{"compound": "Fr4Au4Se3S", "space_group": "Imm2", "system": "at 3 GPa", "method": "HSE", "theoretical min. direct gap [eV]": 2.783}
{"compound": "Na3SbS4 (sodium tetrathioantimonate)", "space_group": "I-43m, No. 217", "method": "HSE06+BSE", "binding energy of the first direct exciton [eV]": 0.673}
{"compound": "CuHg2AlS4", "space_group": "I-4, No. 82", "method": "HSE", "lattice parameter a [Å]": 5.633, "unit-cell parameter c [Å]": 11.07, "ρ [g/cm³]": 5.860, "mean NN distance [Å]": 2.351}
{"compound": "ErSF", "space_group": "P4/nmm, No. 129", "experiment": "volume = 15.94 Å³/atom (diffraction)", "method": "GGA-PBEsol", "remark": "not the ground state", "mean atomic volume [Å^3/atom]": 15.6}
{"compound": "AlP (aluminum monophosphide)", "space_group": "P42/mnm, No. 136", "method": "GGA-PBEsol", "remark": "without LO-TO splitting", "ω_max(Γ) [cm⁻¹]": 460}
{"compound": "CdIn2SiN4", "space_group": "I-42m, No. 121", "system": "at p = 10 GPa", "method": "r²SCAN", "remark": "without LO-TO splitting", "ω_max(Γ) [cm⁻¹]": 842}
{"compound": "ordered W0.75Mo0.25", "space_group": "P4/mmm, No. 123", "method": "r²SCAN", "K_0 [GPa]": 308}
{"compound": "Ca2PdCuP2", "space_group": "P-6m2, No. 187", "method": "AM05", "mean atomic volume [Å^3/atom]": 18.7}
{"compound": "MgSiPSb", "space_group": "I212121, No. 24", "method": "GGA-PBEsol", "lowest q = 0 optical phonon frequency ν_opt (minus sign if imaginary) [cm⁻¹]": 69.40}
{"compound": "PbSiC", "space_group": "Imm2, No. 44", "method": "HSE", "formation energy [eV per atom]": 1.02}
{"compound": "Fe2In3", "space_group": "P-3m1, No. 164", "method": "PBEsol+SOC", "magnetic moment per atom [μ_B/atom]": 0.87}
{"compound": "Ti2PtNiAl2", "space_group": "P-6m2, No. 187", "method": "OFR2", "formation energy [eV per atom]": -0.71}
{"compound": "Ag2Rh5", "space_group": "I4/mmm, No. 139", "system": "+1% [001] uniaxial strain", "method": "r2SCAN+D3(BJ)-ATM", "mean atomic volume [Å^3/atom]": 14.6}
{"compound": "ordered Ga0.5Al0.5BN2", "space_group": "R3m, No. 160", "system": "at p = 5 GPa", "method": "r²SCAN", "lattice parameter a [Å]": 2.847, "unit-cell parameter c [Å]": 28.17, "ρ [g/cm³]": 4.393, "mean NN distance [Å]": 1.655, "smallest first-neighbour distance of gallium [Å]": 1.850, "longest Ga–X distance (X = first-shell neighbor) [Å]": 1.922}
{"compound": "BaSrAuSb", "space_group": "F-43m, No. 216", "method": "GGA-PBEsol", "elastic modulus C44 [GPa]": 16.93, "ν_H": 0.282, "polycrystalline longitudinal sound velocity [km s⁻¹]": 3.051, "isotropic aggregate V_S [km s⁻¹]": 1.681, "Debye temperature from elastic constants [K]": 176.8}
{"compound": "ScNb2Mn3", "space_group": "P4/mmm", "system": "at 8 GPa", "method": "r²SCAN", "remark": "doubtful: the cells may be in different spin or electronic states, so their differences needn't come from the stated change", "volume change [%]": -6.587}